DFT results

When CoIn2 (space group Fm-3m) is calculated with PBEsol, the mean atomic volume is 19.0 Å3/atom. In the lab, CoIn2 (Fddd) shows a volume of 18.46 Å³/atom (diffraction). We ran r2SCAN on cubic titanium(IV) sulfide (space group Fd-3m) and found that its mean atomic volume is 19.7 Å3/atom. In the lab, TiS2 (C2/m) shows a volume of 39.12 Å³/atom (diffraction). We ran r2SCAN on Zn3BeTe4 (space group I-42m) and found that its mean atomic volume is 27.0 Å3/atom. When InTaS2 (space group P-6m2) is calculated with r2SCAN, the mean atomic volume is 21.0 Å3/atom. When SiTeS (space group P-1) is calculated with r²SCAN+rVV10, the mean atomic volume is 29.9 Å3/atom. We ran r²SCAN+rVV10 on Tb4AlTe3 (space group P2/c) and found that its mean atomic volume is 29.0 Å3/atom. When MnPt7Ge2 (space group I4/mmm) is calculated with r2SCAN, the mean atomic volume is 16.0 Å3/atom. We ran r2SCAN on Ni7Si (space group Fm-3m) and found that its mean atomic volume is 10.5 Å3/atom. We ran r2SCAN on DyFe4Si2 (space group Pnnm) and found that its mean atomic volume is 14.2 Å3/atom. When KInSe2 (space group I4/mcm) is calculated with r²SCAN+rVV10, the mean atomic volume is 27.9 Å3/atom. When KInSe2 (C2/c) is measured, the volume is 31.17 Å³/atom (diffraction). We ran r2SCAN on BaBe(PO4)F (space group Cc) and found that its mean atomic volume is 12.4 Å3/atom. In the lab, BaBe(PO4)F (P1) shows a volume of 12.49 Å³/atom (diffraction). When L21 Ni2TaAl is calculated with r2SCAN, the mean atomic volume is 13.1 Å3/atom.